zinc-blende HgTe by DFT (PBEsol) -> atomic volume 34.5 Å³ per atom [expt.: volume 33.70 Å³/atom (diffraction)]
MgNa₂SiSe₄ [I4̄2m] by LDA+SOC (remark: without LO-TO splitting) -> highest-frequency Γ mode without LO–TO splitting 413 cm^-1
ordered Ga₀.₂₅Al₀.₇₅Sb₀.₇₅As₀.₂₅ [Pmm2], -0.75% biaxial strain in the (100) plane by PBE0-1/3 -> lowest ω_opt(Γ) (< 0 if imaginary) 66.79 cm^-1
cubic perovskite CdCsCl₃ by SevenNet-0+D3(BJ) (machine-learned potential) -> lowest ω_opt(Γ) (< 0 if imaginary) 42.97 cm^-1
MgSiO₃ ilmenite, +0.75% uniaxial strain along [1-100] by M06 -> calculated minimum direct band gap 9.213 eV [expt.: unstrained MgSiO3 (enstatite, Pbca): band gap 8.8 eV (300 K, normal-incidence specular reflectance)]
Ba₄N₂HI [R3̄m] by HSE06 hybrid DFT (remark: without LO-TO splitting) -> highest-frequency Γ mode without LO–TO splitting 714 cm^-1
AgBTe₂ [I4̄2d] by DFT (PBEsol) -> elastic constant C33 79.46 GPa, elastic constant C44 28.10 GPa, highest zone-center phonon frequency of the computed cell 520.6 cm^-1, VRH Poisson's ratio 0.337, polycrystalline longitudinal elastic wave velocity v_l 3.923 km/s, speed of sound (shear waves, polycrystal) 1.947 km/s
InPtZrLi [F4̄3m], +2% biaxial strain in the (001) plane, other dimensions held by WC -> calculated minimum direct band gap 1.449 eV